diphosphorus trisulfide (P2S3) in Pnma; r2SCAN+D3(BJ); enthalpy of formation: -0.11 eV per atom; vs measured: P2S3 (phase not stated): formation enthalpy -19.2 kcal/mol, or -0.167 eV/atom (relative to white phosphorus)
InGaBP3 in P3m1; DFT-PBEsol; enthalpy of formation: -0.02 eV per atom
Cd6 S1 Se5 in P3m1; DFT-PBEsol; enthalpy of formation: -0.58 eV per atom
As2 Cr1 Cu3 in P-4m2; DFT (r2SCAN); enthalpy of formation: -0.02 eV per atom
La1 Mg2 O6 Ta1 in C2/m; TM (remark: doubtful: it includes the strain energy of another functional's geometry); enthalpy of formation: -2.90 eV per atom
Cu5 Sn1 in C2/m; DFT-PBEsol; enthalpy of formation: 0.01 eV per atom
Ge1 Ir1 La1 in P-6m2; DFT-PBEsol; enthalpy of formation: -0.76 eV per atom
B6 Mo1 Zr2 in P6/mmm; DFT (r2SCAN); enthalpy of formation: -0.79 eV per atom
K1 Rh1 S2 in P-3m1; WC; enthalpy of formation: -0.82 eV per atom
Ba1 O6 S2 in R3; optB86b-vdW (remark: doubtful: it includes the strain energy of another functional's geometry); enthalpy of formation: -1.89 eV per atom
Sc2Ti4C3 in C2/m; hybrid DFT (HSE06); enthalpy of formation: -0.68 eV per atom
Cu1 In1 Sn1 in P2/m; optB86b-vdW (remark: doubtful: it includes the strain energy of another functional's geometry); enthalpy of formation: 0.06 eV per atom
As2 Ba1 Mg1 Sr1 in Cm; PBEsol+D3(BJ) (remark: doubtful: it includes the strain energy of another functional's geometry); enthalpy of formation: -1.06 eV per atom
ordered Na0.8K0.2H in R-3m; SCAN+rVV10; enthalpy of formation: -0.29 eV per atom
Ti2AuH2 in I4/mmm; DFT-PBEsol; enthalpy of formation: -0.51 eV per atom
Ge4 N8 Si1 Zr1 in R3m; SCAN+rVV10; enthalpy of formation: -0.44 eV per atom
W3VSi4 in Pmmm; DFT-PBEsol; enthalpy of formation: -0.02 eV per atom
Be1 Br1 I3 Zn1 in P1; rev-vdW-DF2 (remark: doubtful: it includes the strain energy of another functional's geometry); enthalpy of formation: -0.91 eV per atom
In4GaN5 in Imm2; vdW-DF3-opt2 (remark: doubtful: it includes the strain energy of another functional's geometry); enthalpy of formation: -0.12 eV per atom
lime (calcium oxide); PBEsol+D3(BJ); enthalpy of formation: -3.32 eV per atom; vs measured: formation enthalpy -635 kJ/mol (298 K, Kubaschewski thermochemical tables)
Se7 Si5 in C2/m; DFT-PBEsol; enthalpy of formation: -0.16 eV per atom
As1 K3 O9 Ta2 in P-3m1; r2SCAN+D3(BJ)-ATM; enthalpy of formation: -2.47 eV per atom
La1 Sr4 in R-3m; PET-OMAD-S (machine-learned potential); enthalpy of formation: 0.19 eV per atom
ordered ZnSn0.5Si0.5Sb2 in I-4; DFT-PBEsol; enthalpy of formation: 0.02 eV per atom